Q: What does DFT-PBEsol give for KBe₂BO₃F₂ (space group R3̄c) (uniaxially strained by +2.4% along [0001])?
A: The calculated E_g^dir is 6.043 eV.
Experiment gives unstrained KBe2BO3F2 (R32) an optical gap of 8.45 eV (UV absorption edge).

Task: estimate the MACE-MPA-0 (machine-learned potential) result for CdZnIn₄O₈ (space group F4̄3m) (under biaxial strain of +1% in the (110) plane).
Answer: E(ε) − E(0) 1.868 meV atom⁻¹ and mean biaxial stress (tension positive) 2.127 GPa

Q: What does PET-OMat-S (machine-learned potential) give for WNb₃ (space group P4/mmm) ((100)-plane biaxial strain: +1.6%, cell clamped out of plane)?
A: The E(ε) − E(0) is 10.76 meV atom⁻¹ and the mean biaxial stress (tension positive) is 5.936 GPa.

Task: estimate the PET-OMat-S (machine-learned potential) result for ZrN (space group P6₃/mmc) (under biaxial strain of -3% in the (0001) plane).
Answer: wavenumber of the lowest-lying optical phonon at the Brillouin zone centre (negative if imaginary) 173.5 cm-1

Task: estimate the DFT-PBE result for ZrMoN2 (space group R-3m).
Answer: volume per atom 11.1 Å³ per atom

Q: What does PBE+D3(BJ) give for SnMoS₄ (space group P6̄m2) (uniaxial strain ∥ [0001]: +4.5%, transverse dimensions constant)?
A: The average nearest-neighbor distance is 2.503 angstrom, the minimum first-shell coordination distance d_min of Mo is 2.458 angstrom and the longest Mo bond length in the first coordination shell is 2.458 angstrom.

Q: What does PET-OMat-S (machine-learned potential) give for Co₉Pd₅ (space group P3m1)?
A: The formation enthalpy is 0.07 eV per atom.

Task: estimate the r²SCAN+rVV10 result for L12 MnPt₃.
Answer: total magnetic moment per atom 1.16 μ_B/atom
Measurements on MnPt3 (Pm-3m) find a saturation moment per atom of 1.01 μB.

Q: What does DFT-r2SCAN give for In₂Al₂PAs₃ (space group R3m) (under biaxial strain of -1.6% in the (112̄0) plane)?
A: The out-of-plane strain normal to (112̄0) is 1.735 %.

Task: estimate the DFT-PBE result for HfSiC₂ (space group P3m1) (under biaxial strain of -1.5% in the (112̄0) plane).
Answer: out-of-plane strain normal to (112̄0) 1.144 %

Q: What does PBE+D4 give for Al₄Sb₃Bi (space group P4̄m2)?
A: The calculated E_g^dir is 1.108 eV.

Task: estimate the DFT-r2SCAN result for CaCuS₂ (space group P4/mmm).
Answer: volume per atom 19.9 Å³ per atom